First-principles data

Hf2GeN4 (space group I-42d)
functional: r2SCAN meta-GGA
low-frequency dielectric constant: 27.4

LaCo2NiCu2 (space group Cccm, orthorhombic)
functional: r2SCAN meta-GGA
net magnetization: 0.55 μB per atom

rutile SnO2, shear strain of +3.6% between the [001] and [110] directions
functional: rev-vdW-DF2
remark: without LO-TO splitting
highest-frequency Γ mode without LO–TO splitting: 737 cm^-1
measured: unstrained SnO2 (rutile, P42/mnm): highest zone-centre phonon 779.5 cm⁻¹ (powder, 80 K, Raman spectroscopy)

Ti3WC3N (space group R3m, rhombohedral)
functional: rMS-RPBEl
density of states within about 0.2 eV of the Fermi energy: 0.338 states/eV per atom

Hf5BN4 (space group I4/m, tetragonal)
functional: r2SCAN meta-GGA
mean atomic volume: 12.0 Å^3/atom

ordered Ge0.375Si0.625 (space group P-4m2, tetragonal), +2.4% (110) biaxial strain
functional: HSE06 hybrid DFT
calculated minimum direct energy gap: 1.171 eV

CrWCu2Al2 (space group P4mm)
functional: DFT (PBEsol)
density of states within about 0.4 eV of the Fermi energy: 0.457 states/eV per atom
ω_max(Γ) of the simulation cell: 332.6 cm^-1
mixing energy relative to CrCuAl and WCuAl in the P4/nmm structure: -0.143 meV per atom

HfIr2Si2 (space group I4/mmm, tetragonal), using the HfNi2Si2 cell parameters
functional: DFT (PBEsol)
softest optical mode frequency at q = 0 (negative if unstable): 110.1 cm^-1

HgSnSe (space group P3m1)
functional: DFT (PBEsol)
mean atomic volume: 26.4 Å^3/atom

Mg2ZrO4 (space group C2/m)
functional: DFT (PBEsol)
S-wave velocity of the polycrystalline material: 3.976 km/s
Debye characteristic temperature from elastic data: 565.1 K

ordered Sn0.5Si0.125Ge0.375 (space group Pmm2, orthorhombic), shear strain of +4.5% between the [001] and [100] directions
functional: mBEEF
calculated band gap E_g: 0.00 eV

Ag2AsPN4 (space group I-4)
functional: DFT (PBEsol)
formation enthalpy: 0.19 eV per atom